Mg5Zn3O8 (R3m); MACE-MPA-0+D3(BJ) (machine-learned potential); average volume per atom: 9.6 Å³ per atom
BaVO2S (Pmm2), +2.25% uniaxial deformation along [010]; MACE-MPA-0 (machine-learned potential) (remark: doubtful: it relaxed to a cell whose proportions differ from the given one's by over 8%); strain energy per atom: 3.491 meV/atom; uniaxial stress σ (positive in tension): 2.600 GPa
dihafnium nitride (P42/mnm), under 16 GPa pressure; DFT-r2SCAN; lattice parameter a: 5.193 Å; cell parameter along the c axis: 3.174 Å; density: 14.39 g/cm^3; mean NN distance: 2.165 Å; shortest Hf nearest-neighbour distance: 2.165 Å; longest Hf–X distance (X = first-shell neighbor): 2.189 Å
Fe4Co3Ni (Cmmm); EAM (force field) (remark: without LO-TO splitting); highest-frequency Γ mode without LO–TO splitting: 295 cm⁻¹
Mo6CoSe8 (R-3); DFT-PBE; heat of formation: -0.39 eV atom⁻¹
ScYN2 (P3m1); LDA (VWN); electron band mass: 0.69 mₑ
InGaAlAs3 (Pmm2); DFT (LDA); energy measured from that of the Cm ordering with an unlike-pair fraction of 71%: -0.348 meV/atom
KNiAlF6 (Imma); PBE+U; maximum local spin moment: 1.840 μ_B
CuSiC (F-43m); DFT (LDA); average volume per atom: 11.5 Å³ per atom
cubic aluminium trifluoride; GW (G0W0 from LDA); calculated min. direct gap: 13.37 eV; vs measured: AlF3 (R-3c): band gap = 11.0 eV (approximate value)
Rb3NbO8 (I-42m), biaxial ε∥ = -0.5%, (100) plane; MACE-MPA-0 (machine-learned potential); average volume per atom: 17.6 Å³ per atom
cadmium(II) telluride, +2.4% uniaxial deformation along [111]; DFT-PBE; strain energy per atom: 1.911 meV/atom; uniaxial stress σ (positive in tension): 1.161 GPa
Sr2TiMnO6 (Fm-3m), biaxial ε∥ = +1.2%, (001) plane; DFT (LDA); maximum local spin moment: 2.509 μ_B; strain energy per atom: 3.792 meV/atom; half-trace of the in-plane stress tensor (compression negative): 4.831 GPa
MgCdAsCl (P3m1); DFT-PBEsol; average volume per atom: 27.6 Å³ per atom
Ca2In2O5 (I4/mmm); DFT-PBEsol (remark: without LO-TO splitting); highest-frequency Γ mode without LO–TO splitting: 910 cm⁻¹
LiMoN2 (R3m); DFT-r2SCAN; DOS near EF (about ±0.2 eV): 0.610 states/eV per atom; average Fermi velocity: 3.031 10⁵ m/s
Ge3Si7 (R3m); GFN1-xTB (tight binding) (remark: without LO-TO splitting); highest-frequency Γ mode without LO–TO splitting: 438 cm⁻¹; vs measured: Ge3Si7 (alloy, Fd-3m): highest zone-centre phonon = 499 cm⁻¹ (film, Raman)
GeSi5N8 (Pm), biaxial ε∥ = -1.2%, (010) plane; HSE06@PBE; calculated min. direct gap: 5.706 eV
delafossite copper indium oxide; DFT-PBE (remark: without LO-TO splitting); highest-frequency Γ mode without LO–TO splitting: 626 cm⁻¹; vs measured: highest zone-centre phonon = 678 cm⁻¹ (3-layer polytype, powder, Raman)
ZrSnSe4 (P-3m1); PBE+D3(BJ); lattice parameter a: 3.788 Å; cell parameter along the c axis: 24.16 Å; density: 5.817 g/cm^3; mean NN distance: 2.706 Å
Mo3S4Se2, sheet; MS2; calculated energy band gap: 1.72 eV
NaCl-type rubidium hydride; DFT-HSE06; calculated min. direct gap: 3.883 eV; vs measured: optical gap = 4.91 eV (at an unstated temperature, by optical transmission)
FeCoNi (Imm2), +2% uniaxial deformation along [100]; DFT-PBEsol; lattice parameter a: 2.491 Å; b: 3.464 Å; cell parameter along the c axis: 7.461 Å; density: 8.949 g/cm^3; mean NN distance: 2.465 Å; shortest Co nearest-neighbour distance: 2.465 Å
Li2IrMoO6 (R3); PET-OMat-S (machine-learned potential); average volume per atom: 10.2 Å³ per atom
Pb2FeSnO6 (P4/mmm); DFT (LDA); maximum local spin moment: 2.782 μ_B
Cd2Ge2SSeTe2 (Pm); DFT-PBEsol; calculated energy band gap: 0.00 eV
OsRu3As8 (C2/m); PET-OMat-S (machine-learned potential); average volume per atom: 17.2 Å³ per atom
LiBiNb2O6 (P4/mmm); SevenNet-l3i5 (machine-learned potential); heat of formation: -1.97 eV atom⁻¹
V4AlC3 (P63/mmc), on the lattice of Nb4AlC3; rev-vdW-DF2; calculated energy band gap: 0.00 eV
H3Cu2O3Cl (R-3m), (10-10) biaxial strain, ε∥ = +2.4%, ε⊥ = 0; DFT-PBEsol; DOS near EF (about ±0.4 eV): 0.408 states/eV per atom; strain energy per atom: 5.149 meV/atom; half-trace of the in-plane stress tensor (compression negative): 3.628 GPa
Ge2PbC3 (P3m1), -2.25% uniaxial deformation along [0001], cell otherwise fixed; DFT-r2SCAN; mean NN distance: 1.901 Å; shortest Ge nearest-neighbour distance: 2.050 Å; longest Ge–X distance (X = first-shell neighbor): 2.075 Å
MgZnSe2 (R3m); DFT (LDA); c13: 44.60 GPa; c33: 103.7 GPa; c44: 12.78 GPa